Within revPBE, Bi2Pd2Ba (P4/mmm) (remark: doubtful: it includes the strain energy of another functional's geometry) is found to have a formation energy of -0.49 eV per atom.

AlPt2Mn (Fm-3m) was studied in rSCAN (remark: doubtful: it includes the strain energy of another functional's geometry), where its formation energy equals -0.87 eV per atom.

2H-AlCuO2 was studied in DFT (PBEsol), where its formation energy equals -2.12 eV per atom.

Pt2GeSi (Pmn21) was studied in r2SCAN meta-GGA (remark: doubtful: it includes the strain energy of another functional's geometry), where its formation energy equals -0.57 eV per atom.

PbLi2PAs (P4mm) was studied in PBE+D3(BJ) (remark: doubtful: it includes the strain energy of another functional's geometry), where its formation energy equals -0.12 eV per atom.

Ru2Ba3LaO9 (P63/mmc) was studied in r2SCAN meta-GGA (remark: doubtful: it includes the strain energy of another functional's geometry), where its formation energy equals -2.45 eV per atom.

AlCo (Pmm2) (started as Pm) was studied in r2SCAN meta-GGA (remark: doubtful: it includes the strain energy of another functional's geometry), where its formation energy equals -0.29 eV per atom. In the lab, AlCo (Pm-3m) shows a formation enthalpy of -110 kJ/mol, or -0.56 eV/atom (thermochemical measurement).

Ru2Ni2CuAl5 (P2/m) was studied in PET-OMat-S (machine-learned potential), where its formation energy equals -0.62 eV per atom.